DFT results

Within PBE+D4, BN in F-43m, no. 216 (+2% biaxial strain in the (001) plane, other dimensions held) (remark: without LO-TO splitting) is found to have a top optical phonon of 1005 cm-1. In the lab, unstrained BN (zinc blende (cubic), F-43m) shows a highest zone-centre phonon of 1056 cm⁻¹ (Raman scattering).
Be4Se3S in P-43m, no. 215 (-1% biaxial strain in the (111) plane) was studied in PBE (remark: without LO-TO splitting), where its top optical phonon equals 622 cm-1.
Within CHGNet 0.3.0 (machine-learned potential), RuIr in P-6m2 (-3.6% biaxial strain in the (0001) plane) (remark: without LO-TO splitting) is found to have a top optical phonon of 168 cm-1.
delta-WN in P-6m2, no. 187 was studied in CHGNet 0.3.0 (machine-learned potential) (remark: without LO-TO splitting), where its top optical phonon equals 293 cm-1.
TaWMo3As5 in P3m1, no. 156 was studied in PET-OMAD-S (machine-learned potential) (remark: without LO-TO splitting), where its top optical phonon equals 293 cm-1.
scheelite SrWO4 (at 6 GPa) was studied in PET-OMAD-S (machine-learned potential) (remark: without LO-TO splitting), where its top optical phonon equals 923 cm-1. Experimentally, SrWO4 (I41/a) at ambient pressure has a highest zone-centre phonon of 921 cm⁻¹ (room-temperature Raman scattering).
A free-standing 2D crystal of Hf3S5Se (-0.75% biaxial strain in its plane) was studied in PET-OMAD-S+D3(BJ) (machine-learned potential) (remark: without LO-TO splitting), where its top optical phonon equals 321 cm-1.
Within LDA, SnS2 in I-42d (remark: without LO-TO splitting) is found to have a top optical phonon of 346 cm-1. In experiments on SnS2 (P-3m1), the highest zone-centre phonon is 339 cm⁻¹ (single crystal, room-temperature far-infrared reflectivity).